Calculated properties

According to HSE06, V3GeO8 in Immm has a magnetic moment of 0.25 μB/atom.
At the HSE06+BSE level, YLuSi2O7 in C2 (remark: doubtful) shows a binding energy of the lowest direct exciton of 1.189 eV and a refractive index at 589 nm with excitons of 1.842.
According to MACE-MPA-0 (machine-learned potential), Pd3Au3In2 in Pmmm has a shear modulus (Hill average) of 36.10 GPa, a Young's modulus (Hill average) of 98.88 GPa, a Poisson's ratio (Hill average) of 0.370, a longitudinal speed of sound in a polycrystal of 3.598 km/s, a transverse speed of sound in a polycrystal of 1.636 km/s and an elastic Debye temperature of 211.3 K.
According to PBEsol+SOC, CoRhAu in P4/nmm has a density of states within about 0.2 eV of the Fermi level of 1.318 states/eV per atom, a largest spin moment on one atom of 1.701 μB and a largest orbital moment on one atom, in size of 0.062 μB.
According to HSE06+D3(BJ), C14H14B2N2O12Pt in P-1 (at 6 GPa) has a computed band gap of 2.49 eV.
At the r2SCAN level, Mn2Rh3Sb in P-3m1 (+3% biaxial strain in the (0001) plane) shows a density of states within about 0.2 eV of the Fermi level of 0.300 states/eV per atom, a spin polarisation near the Fermi level of 74.74 %, a largest spin moment on one atom of 4.068 μB, an energy relative to the unstrained cell of 27.32 meV/atom and a mean in-plane stress, positive in tension of 9.314 GPa.
At the mBJ level, MgCN2 in R-3m (biaxially strained by -1.5% in the (11-20) plane, cell otherwise fixed) (remark: doubtful) shows an electron effective mass of 1.00 m_e.
According to LDA, h-BN in P63/mmc (-1.5% biaxial strain in the (0001) plane) has a computed band gap of 3.44 eV. Experiment gives unstrained BN (hexagonal, P63/mmc) a band gap of 6.4 eV (approximate).
According to HSE06, ScTlSe2O8 in P-3m1 has a computed smallest direct gap of 5.424 eV and a median energy of the optical transitions of 10.28 eV.
At the r2SCAN level, Mo3Co4Sn2 in P-3m1 shows a density of states within about 0.2 eV of the Fermi level of 0.568 states/eV per atom, a spin polarisation near the Fermi level of 26.64 % and a largest spin moment on one atom of 1.671 μB.
At the PET-OMat-S (machine-learned potential) level, Mg2Cd2ZnS5 in Imm2 shows a lowest optical phonon at the zone centre (negative if imaginary) of 44.48 cm⁻¹.
According to PBEsol, NaScS2 in R-3m (+3% [11-20] uniaxial strain) has a lattice constant c of 19.50 Å, a density of 2.748 g/cm³, a mean distance to the nearest neighbour of 2.633 Å, a shortest distance from Na to its first shell of neighbours of 2.835 Å, a longest distance from Na to its first shell of neighbours of 2.861 Å and a mean transverse strain of -0.716 %. When unstrained NaScS2 (R-3m) is measured, c = 19.744 Å (powder diffraction).